DFT results

crystal & symmetry & case & lab value & functional & remark & result \\
\hline
orthorhombic ordered Si$_{0.1}$Ge$_{0.9}$ & Imm2 & (100) biaxial strain, ε = -1.5% & - & DFT-PBEsol & - & mean atomic volume 22.2 A^3/atom \\
tin monosulfide (SnS) & - & freestanding sheet, strained +1.5% along both in-plane axes & - & DFT-PBE & - & ionization potential 4.79 eV \\
t-hafnium oxide & - & +2% axial strain in the [001] direction & unstrained HfO2 (monoclinic, P21/c): smallest direct gap 5.61 eV (powder, 300 K, diffuse reflectance) & DFT (LDA) & - & calculated min. direct gap 4.592 eV \\
tetragonal Zn$_{3}$SSe$_{2}$ & P4/nmm & - & - & DFT (LDA) & - & mean atomic volume 19.2 A^3/atom \\
orthorhombic Mg$_{2}$Cu$_{2}$SiGeO$_{8}$ & Imm2 & - & - & DFT-PBEsol & - & density 4.897 g/cm^3; average nearest-neighbor distance ⟨d$_{NN}$⟩ 1.808 Å; cell length a 5.737 Å; unit cell dimension b 5.933 Å; c 8.057 Å; average Cu-site bond length (6 nearest neighbors) 2.082 Å \\
hexagonal ScGaO$_{3}$ & P6$_{3}$/mmc & - & - & DFT-PBEsol & - & electron effective mass 0.37 mₑ \\
tetragonal Sr$_{3}$HfMn$_{2}$O$_{9}$ & P4mm & (001) biaxial strain, ε = -2.25% & - & DFT-r2SCAN & - & ε$_{zz}$ (z normal to the (001) plane) 2.927 % \\
hexagonal ScB$_{3}$N$_{4}$ & P$\bar{6}$m2 & - & - & PBE+D3(BJ) & - & mean atomic volume 10.9 A^3/atom \\
tetragonal CdCo$_{4}$O$_{5}$ & I$\bar{4}$m2 & - & - & DFT-PBEsol & - & formation energy -0.72 eV/atom \\
NbWO5 & Amm2 & - & - & DFT-PBEsol & - & density of states within about 0.2 eV of the Fermi energy 0.540 states/eV per atom \\
CdCl2 & R-3m & - & volume 24.94 Å³/atom (diffraction) & PBE+D3(BJ) & - & mean atomic volume 25.0 A^3/atom \\
tetragonal BaSrZrTiO$_{6}$ & P4$_{2}$/m & - & - & LAK & doubtful: it includes the strain energy of another functional's geometry & formation energy -3.54 eV/atom \\
hexagonal GaSc$_{5}$N$_{6}$ & P$\bar{6}$m2 & - & - & DFT-PBEsol & - & directionally averaged hole effective mass (harmonic mean) 0.311 mₑ \\
matlockite-type yttrium oxychloride & - & - & - & DFT-r2SCAN & without LO-TO splitting & highest-frequency Γ mode without LO–TO splitting 524 cm^-1 \\
cubic strontium fluoride & - & - & - & B3LYP & - & calculated energy gap 9.35 eV \\
Ag2AuSn & P3m1 & +0.5% biaxial strain in the (0001) plane & - & vdW-DF-cx & - & mean atomic volume 19.4 A^3/atom \\
alpha-platinum dioxide & P$\bar{3}$m1 & (0001) biaxial strain, ε = +3.6% & PtO2 (P-3m1): band gap 1.3 eV (film, optical) & PBE+D3(BJ) & - & calculated energy gap 1.01 eV \\
grattarolaite (Fe$_{3}$PO$_{7}$) & - & (0001) biaxial strain, ε = -1.2% & - & mBJ & not the ground state & magnetization M 1.36 μ_B/atom \\
Fe2GaN & P21 & +3% biaxial strain in the (010) plane & - & DFT-PBEsol & - & mean atomic volume 10.7 A^3/atom \\
cubic Na$_{3}$Hg & Fm$\bar{3}$m & - & - & DFT-PBEsol & - & mean atomic volume 27.3 A^3/atom \\
cubic ordered Mg$_{0.75}$Cd$_{0.25}$O & Pm$\bar{3}$m & (111) biaxial strain, ε = -0.5% & - & DFT-PBE & - & cell length a 4.426 Å; density 4.776 g/cm^3; average nearest-neighbor distance ⟨d$_{NN}$⟩ 2.213 Å; minimum first-shell distance around Cd 2.213 Å; maximum first-shell bond length around cadmium 2.213 Å; ε$_{zz}$ (z normal to the (111) plane) 0.286 % \\
calcite-type nickel carbonate & - & NM calculation & - & WC & - & total energy relative to the FM-initialised calculation 678.5 meV per Ni atom \\
orthorhombic Tm$_{2}$Fe$_{3}$Al$_{9}$ & Cmcm & - & - & DFT-PBE & - & mean atomic volume 15.8 A^3/atom \\
trigonal CsRbSnF$_{6}$ & P3m1 & - & - & GW (G₀W₀@PBE) & - & calculated energy gap 9.42 eV \\